First-principles data

Formula & Space group & Theory & Remark & Result & measured \\
\hline
KPd2Tl & P63/mmc & r²SCAN & - & crystal density 6.89 g/cm3; energy above the convex hull of competing phases -7 meV per atom; DOS at the Fermi level 0.34 per eV per atom & - \\
Ba2Co2O5 & C2/c & PBE+U & - & calculated E$_g$ (direct) 1.23 eV & - \\
CsAu4Sb2 & I4/mmm & r²SCAN+rVV10 & - & mean atomic volume 31.2 Å3/atom & - \\
NbOCl3 & P42nm & r²SCAN+D4 & - & mean atomic volume 23.5 Å3/atom & NbOCl3 (P-421m): volume = 23.43 Å³/atom (diffraction) \\
BPS$_4$ & I$\bar{4}$, no. 82 & r²SCANh & - & ΔH$_f$ -0.36 eV atom⁻¹ & - \\
Li$_3$MnFe$_2$F$_{12}$ & P2$_1$2$_1$2, no. 18 & r²SCAN+U & - & mean atomic volume 10.8 Å3/atom & - \\
La$_3$CO$_2$I$_3$ & P$\bar{1}$, no. 2 & r²SCAN & - & mean atomic volume 29.0 Å3/atom & - \\
3R-MoTe$_2$ & - & r²SCAN+rVV10 & - & net spin moment 0.00 μB/atom & - \\
Ce2Mo2C3 & C2/m & PBE & - & net spin moment 0.00 μB/atom & - \\
Ni$_5$In$_3$ & Cmcm, no. 63 & r²SCAN & - & crystal density 9.27 g/cm3; cohesion energy 3.92 eV atom⁻¹; DOS at the Fermi level 0.451 per eV per atom & - \\
Rb$_2$LiVO$_4$ & Cmc2$_1$, no. 36 & r²SCAN+rVV10 & - & calculated E$_g$ (direct) 4.44 eV & - \\
Na$_3$Mg$_2$NbO$_6$ & C2/m, no. 12 & r²SCAN & - & ΔH$_f$ -2.60 eV atom⁻¹ & - \\
Ni2P2O7 & C2/m & a test of r²SCAN+U's magnetic order (no splitting calculated) & - & HSE06 mean altermagnetic band splitting 0.000 eV & - \\
MnFeF$_6$ & C2, no. 5 & a test of r²SCAN+U's magnetic order (no splitting calculated) & - & HSE06 mean altermagnetic band splitting 0.000 eV & - \\
BiGeTaO6 & C2 & r²SCAN+rVV10 & - & ΔH$_f$ -2.23 eV atom⁻¹ & - \\
FrPdF3 & R-3m & HSE06 & - & net spin moment 0.20 μB/atom & - \\
Fe$_2$MnGa & Cmcm, no. 63 & r²SCAN & - & maximum local magnetic moment 3.36 μB; μ$_{0M}$ 1.91 T; magnitude of the spin polarization at the Fermi level 23 %; ferromagnetic stabilization energy relative to the lowest competing magnetic order 41 meV per magnetic atom & - \\
P4S3I2 & Cm & r²SCAN+D4 & - & ΔH$_f$ -0.10 eV atom⁻¹ & - \\
Gd$_2$Cu$_4$GeSi$_3$ & P4mm, no. 99 & r²SCAN+rVV10 & - & B 123 GPa; modulus of elasticity in shear 78 GPa; Young's modulus 193 GPa & - \\
Be$_6$SiC$_4$ & P$\bar{4}$2m, no. 111 & r²SCAN & - & mean atomic volume 7.5 Å3/atom & - \\
AuAlS2 & P63/mmc & r²SCAN & - & crystal density 6.17 g/cm3; energy above the convex hull of competing phases -38 meV per atom; cohesion energy 4.09 eV atom⁻¹ & - \\
KBaBi$_6$ & Fm$\bar{3}$m, no. 225 & r²SCAN & - & mean atomic volume 33.1 Å3/atom & - \\
Rb$_4$V$_2$O$_7$ & C2/m, no. 12 & r²SCAN & - & mean atomic volume 19.9 Å3/atom & - \\
TlHfO2F & Pnma & HSE06 & - & calculated E$_g$ (direct) 2.79 eV & - \\
La$_2$YO$_4$F & R$\bar{3}$m, no. 166 & HSE06 & - & mean atomic volume 15.8 Å3/atom & - \\
Li$_3$RuO$_4$ & I$\bar{4}$3m, no. 217 & a study of an altermagnet's splitting in HSE06 (with r²SCAN's k-mesh correction) & from a coarse k-mesh & HSE06 mean altermagnetic band splitting 0.047 eV & - \\
Ba$_2$RhIrN$_2$ & P$\bar{3}$m1, no. 164 & r²SCAN+rVV10 & - & net spin moment 0.00 μB/atom & - \\
Na$_4$Cu$_4$Se$_3$S & P$\bar{6}$m2, no. 187 & r²SCAN & - & calculated bandgap energy 0.44 eV & - \\
L11 NiCu & R-3m & r²SCAN & - & mean atomic volume 10.9 Å3/atom & - \\
Rb$_2$NiF$_6$ & Fm$\bar{3}$m, no. 225 & HSE06 & - & calculated E$_g$ (direct) 4.69 eV & - \\
PdCl$_2$ & P$\bar{3}$, no. 147 & HSE06 & - & calculated E$_g$ (direct) 1.83 eV & - \\
full-Heusler MnFe$_2$P & - & PBE & - & net spin moment 1.00 μB/atom & - \\